With MS-PBEl, we obtain for the (010) surface of Ag$_2$Te$_3$ (Immm, no. 71) (film 8.7 angstroms in thickness) a density of states within about 0.2 eV of the Fermi level of 0.291 states/eV per atom. Calculations on the (100) surface of SrPd$_2$InSi (P4/nmm, no. 129) (film 8.7 angstroms in thickness) with r2SCAN meta-GGA yield a density of states within about 0.2 eV of the Fermi level of 0.642 states/eV per atom. With r2SCAN meta-GGA, we obtain for Hf$_2$IrPd (C2/m, no. 12) a density of states within about 0.2 eV of the Fermi level of 0.637 states/eV per atom. Calculations on the (11$\bar{2}$0) surface of InSn$_2$Te$_3$ (P$\bar{3}$m1, no. 164) (film 8.8 angstroms in thickness) with DFT (PBEsol) (remark: doubtful) yield a density of states within about 0.2 eV of the Fermi level of 0.222 states/eV per atom. With optB86b-vdW, we obtain for the (11$\bar{2}$0) surface of NiAs-type IrSb (film 12.0 angstroms in thickness) a density of states within about 0.2 eV of the Fermi level of 0.435 states/eV per atom. With HSE06 hybrid DFT, we obtain for a (100)-cut slab of HfMo$_2$Ga$_2$ (thickness t ≈ 10 Å (ordered-cell indices), Al substitution at the outermost Ga sites) a density of states within about 0.2 eV of the Fermi level of 0.488 states/eV per atom. Calculations on the (001) surface of LaIrIn$_4$ (Pmma, no. 51) (film 7.4 angstroms in thickness) with vdW-DF-C09 yield a density of states within about 0.2 eV of the Fermi level of 0.673 states/eV per atom. Calculations on the (100) surface of VNbO$_4$ (Cmm2, no. 35) (film 9.9 angstroms in thickness) with DFT (PBEsol) yield a density of states within about 0.2 eV of the Fermi level of 0.414 states/eV per atom and a spin polarisation near the Fermi level of 37.07 %. Calculations on C40 niobium digermanide with r2SCAN meta-GGA yield a density of states within about 0.2 eV of the Fermi level of 0.383 states/eV per atom. Calculations on the (101) surface of Au$_5$Zn$_4$Ge (P4/mmm, no. 123) (film 6.3 angstroms in thickness) with HSE12s yield a density of states within about 0.2 eV of the Fermi level of 0.329 states/eV per atom. With DFT-LDA, we obtain for FeB (Cmcm) a density of states within about 0.2 eV of the Fermi level of 0.827 states/eV per atom, a mean Fermi velocity of 2.413 10⁵ m/s, a spin polarisation near the Fermi level of -58.48 % and a largest spin moment on one atom of 1.094 μB. As measured, FeB (Pnma) has an ordered moment of 1.1 μB (for Fe, 4 K, magnetisation). With r2SCAN meta-GGA, we obtain for the (101) surface of Ca$_3$Mg$_4$ (I4/mmm, no. 139) (film 11.1 angstroms in thickness) (remark: doubtful) a density of states within about 0.2 eV of the Fermi level of 0.679 states/eV per atom. Calculations on the (11-20) surface of Ti4C2SbP (P-6m2) (7.9 Å film) with r2SCAN+SOC yield a density of states within about 0.2 eV of the Fermi level of 0.426 states/eV per atom. With DFT (PBEsol), we obtain for the (100) surface of YbFe$_2$Ge$_2$ (I4/mmm, no. 139) (film 5.8 angstroms in thickness) (remark: doubtful) a density of states within about 0.2 eV of the Fermi level of 1.513 states/eV per atom. With DFT (PBEsol), we obtain for the (100) surface of TbCuSb$_2$ (P4/nmm, no. 129) (film 8.6 angstroms in thickness) a density of states within about 0.2 eV of the Fermi level of 2.095 states/eV per atom, a spin polarisation near the Fermi level of -76.80 % and a largest spin moment on one atom of 5.824 μB. With vdW-DF2, we obtain for the (010) surface of V$_2$CuGa (P2$_1$/m, no. 11) (film 9.4 angstroms in thickness) a density of states within about 0.2 eV of the Fermi level of 0.783 states/eV per atom. Calculations on the (100) surface of TiPd$_2$Au$_4$ (C2/m, no. 12) (film 13.5 angstroms in thickness) with BLYP yield a density of states within about 0.2 eV of the Fermi level of 0.554 states/eV per atom. Calculations on the (100) surface of V5Si (Cmmm) (4.1 Å film) with r2SCAN+D3(BJ) yield a density of states within about 0.2 eV of the Fermi level of 1.166 states/eV per atom. With r2SCAN meta-GGA, we obtain for a (10$\bar{1}$0)-cut slab of nickel germanide (NiGe) (thickness ≈ 10 Å, Pd substituted for the outermost Ni) a density of states within about 0.2 eV of the Fermi level of 0.526 states/eV per atom. Calculations on the (110) surface of Mn$_2$FeGa (Fm$\bar{3}$m, no. 225) (film 4.1 angstroms in thickness) with HSE12 yield a density of states within about 0.2 eV of the Fermi level of 0.189 states/eV per atom, a spin polarisation near the Fermi level of 89.06 % and a largest spin moment on one atom of 4.005 μB. Calculations on the (001) surface of WPt$_2$ (Cmcm, no. 63) (film 4.5 angstroms in thickness) with MVS yield a density of states within about 0.2 eV of the Fermi level of 0.728 states/eV per atom. Calculations on the (100) surface of YIr$_3$ (C2/m, no. 12) (film 12.9 angstroms in thickness) with r2SCAN meta-GGA yield a density of states within about 0.2 eV of the Fermi level of 0.884 states/eV per atom. With r2SCAN+D3(BJ), we obtain for a sheet of Nb2CSSe (P3m1) (3 layers) a density of states within about 0.2 eV of the Fermi level of 0.231 states/eV per atom. Calculations on a (001) film of ScVSb (about 13 Å thick (on the ordered crystal's own axes), with Y for the outermost Sc) with DFT (PBEsol) yield a density of states within about 0.2 eV of the Fermi level of 0.860 states/eV per atom, a spin polarisation near the Fermi level of 1.83 % and a largest spin moment on one atom of 0.411 μB.